Crystal  Space group  System  measured  Theory  Remark  Result
Re4Y2SiGeC2  Amm2  (001) biaxial strain, ε = +1.6%  -  PBE  -  density of states within about 0.2 eV of the Fermi level 0.478 states/eV per atom
ordered Hf0.5Ti0.5Si  Pmc2_1  (001) biaxial strain, ε = +1%  -  PBE  -  density of states within about 0.2 eV of the Fermi level 0.279 states/eV per atom; energy relative to the unstrained cell 2.588 meV/atom; mean in-plane stress, positive in tension 2.589 GPa
TiTaC2  R-3m  -  -  LDA  -  density of states within about 0.2 eV of the Fermi level 0.288 states/eV per atom; mean Fermi velocity 6.818 10⁵ m/s
ZrSeTe  P-6m2  +2% uniaxial strain parallel to [11-20]  -  LDA  doubtful  density of states within about 0.2 eV of the Fermi level 0.390 states/eV per atom
MoTi2CN2  Imm2  at the lattice parameters of Ti2HfCN2  -  optB86b-vdW  -  density of states within about 0.2 eV of the Fermi level 0.448 states/eV per atom
PbSn2Si  P3m1  -  -  PBE  -  density of states within about 0.2 eV of the Fermi level 0.162 states/eV per atom; shear modulus (Hill average) 20.68 GPa; Young's modulus (Hill average) 52.45 GPa; elastic constant C11 66.14 GPa; elastic constant C12 26.85 GPa; elastic constant C13 18.27 GPa
WMoRu6  P-6m2  -  -  r²SCAN+rVV10  -  density of states within about 0.2 eV of the Fermi level 0.971 states/eV per atom
stannite copper manganese tin sulfide  I-42m  -  ordered moment 4.28 μB (single crystal, for Mn, 2 K, single-crystal neutron diffraction)  LDA  -  density of states within about 0.2 eV of the Fermi level 0.297 states/eV per atom; spin polarisation near the Fermi level 20.47 %; largest spin moment on one atom 3.721 μB